Compound, Space group, Theory, Result, measured
orthorhombic VNBr, Cmmm, DFT (PBE), formation energy -0.4 eV per atom, -
monoclinic ZrGeO4, P21/c, MACE-MPA-0 (machine-learned potential), bulk modulus 184 GPa, ZrGeO4 (I41/a): bulk modulus = 238 GPa (high-pressure angle-dispersive powder X-ray diffraction)